Calculated properties

K5Sr4Ta5Tc4O27 in P4/mmm
functional: HSE06
calculated VBM–CBM gap: 1.40 eV

SnIr2O7 in P4_2/mmc
functional: r²SCAN+rVV10
net magnetization: 0.00 μB per atom

HfSbSiSe6 in Cm
functional: r²SCAN+rVV10
volume per atom: 28.8 Å³/atom

BaSrZrO4 in P-31m
functional: r2SCAN
calculated min. direct gap: 3.68 eV

TiVN2 in P4/mmm
functional: r2SCAN
highest magnetic moment on any atom: 1.44 μ_B
magnetization: 0.00 T
spin polarization ratio at the Fermi energy (absolute value): 0.00 %
magnetic energy difference ΔE = E_other − EFM (lowest-energy other order): -195 meV per magnetic atom

cubic dicalcium silicide
functional: AFQMC on cohesion (against r²SCAN)
AFQMC correction to the cohesive energy: -0.19 eV per atom

Nb4O5 in Cmmm
functional: r2SCAN
volume per atom: 12.3 Å³/atom
experiment: Nb4O5 (P42/nmc): volume 11.83 Å³/atom (diffraction)

ScRuGa2 in Fm-3m
functional: r2SCAN
net magnetization: 0.00 μB per atom

K3PtI in P-6m2
functional: r²SCAN+rVV10
volume per atom: 36.2 Å³/atom

TaVWCrAgAl in P4mm
functional: r2SCAN
volume per atom: 15.7 Å³/atom

Cu2WO6 in P42/mnm
functional: r2SCAN
volume per atom: 10.2 Å³/atom

Na3Fe2IrAs3 in Pmmn, double counting: fixed, bands: r2scan, kelvin: 600
functional: r²SCAN+DMFT at 600 K with a fixed double counting, paramagnetic
DMFT spectral gap in the paramagnetic state: 0.0 eV
largest long-lived local moment of the paramagnet along a single axis from dynamical mean-field theory: 1.07 μ_B
largest instantaneous local magnetic moment along one axis from DMFT: 2.10 μ_B